Calculated properties

compound, symmetry, system, method, remark, result, observed
manganese iron nitride (MnFe3N4), I-42m, "neutral boron in an interstitial position (B_i), 32-atom cell", DFT-PBEsol, -, electronic DOS in a window of about ±0.4 eV centered on the Fermi energy 0.661 states/eV per atom, -
zinc cadmium selenide (Zn8CdSe9), Cm, close pair, DFT-PBEsol, -, pair interaction energy (negative = attractive) 0.072 eV, -
Hf8Al2C3N3, P-3m1, "phosphorus substituting for nitrogen (P_N) (site 2 of 2), 1 in 9", DFT-r2SCAN, doubtful, substitution energy 2.59 eV, -
SrNiAl2, Cmcm, "Si substituting for Al, 1 in 16", DFT-HSE06, -, substitution energy -0.24 eV, -
Ga4N2PSb, Pmm2, "neutral gallium on the antimony site (Ga_Sb), 32-atom cell, from the pure elements", r²SCAN+SOC, doubtful: it includes the strain energy of another functional's geometry, formation energy -1.26 eV, -
yttrium iridium silicide (Y2IrSi), Amm2, "(010) face, 10.3 Å film", optB88-vdW, -, electron work function 3.20 eV, -
rubidium manganese fluoride (Rb2MnF5), P4/mmm, -, WC, -, maximum local spin moment 3.281 Bohr magnetons, "ordered moment = 3.3 μB (for Mn, give or take 0.1, by neutron diffraction, on a powder)"
Pb4Cd2Te5Se, C2/m, -, DFT-HSE06, -, formation energy -0.45 eV atom⁻¹, -
Ti2MoFe intermetallic, P4/mmm, "(110) face, 4.3 Å film", DFT-r2SCAN, -, γ_surf 2.44 J/m², -
Sr2Pd2Ga intermetallic, Immm, "(100) face, 8.6 Å film", DFT-HSE06, -, electron work function 2.69 eV, -
Pd5Ag4 intermetallic, I4/mmm, "neutral silver on the palladium site (Ag_Pd) (next to 6 Ag and 6 Pd), 27-atom cell, Ag-rich", DFT-r2SCAN, -, formation energy -0.18 eV, -
In2TeMoO8, Cmmm, "(010) face, 10.4 Å film", DFT-r2SCAN, -, average nearest-neighbour interatomic distance 1.986 Å; film thickness t from the outermost nuclear positions 9.274 Å; smallest interatomic separation 1.859 Å, -
Co3NiSiGe, Pmn21, -, DFT-HSE06, -, electronic DOS in a window of about ±0.4 eV centered on the Fermi energy 0.239 states/eV per atom; spin polarization near the Fermi level -6.04 %; maximum local spin moment 1.687 Bohr magnetons, -
Zr3Pd2NiAl3 intermetallic, P-62m, -, MS0, -, formation energy -0.82 eV atom⁻¹, -
D022 NbPd3, I4/mmm, "cadmium substituting for palladium (Cd_Pd) (site 1 of 2), 1 in 27", DFT-HSE06, -, electronic DOS in a window of about ±0.4 eV centered on the Fermi energy 0.374 states/eV per atom, -
In4Sn3O12, P1, -, MACE-MPA-0 (machine-learned potential), -, formation energy -1.75 eV atom⁻¹, -
Sn2Ge6S4Te3Se, Cm, -, PET-OMat-S (machine-learned potential), -, average volume per atom 25.4 Å3/atom, -
In2Sn intermetallic, C2/m, -, DFT-r2SCAN, -, formation energy 0.08 eV atom⁻¹, -
In2Al3N5, C2, "(100) surface, 3.6 Å film", DFT-HSE06, -, ionization potential 5.14 eV, -
HfN, -, "(11-20) film, about 8 Å thick", BEEF-vdW, -, electron work function 3.85 eV, -
Ba3TaNbCrO9, P3m1, -, DFT-r2SCAN, -, net spin moment 0.13 μB/atom, -
magnesium manganese silicide (MgMnSi), P4/nmm, "(100) face, 3.8 Å film", DFT (LDA), -, net spin moment 0.97 μB/atom, -
CoNiSn4 intermetallic, R-3m, "(11-20) face, 4.3 Å film", DFT-r2SCAN, -, average nearest-neighbour interatomic distance 2.583 Å; film thickness t from the outermost nuclear positions 2.202 Å; smallest interatomic separation 2.555 Å, -
TiMnGaC, P63mc, -, DFT-HSE06, doubtful, maximum local spin moment 2.673 Bohr magnetons, -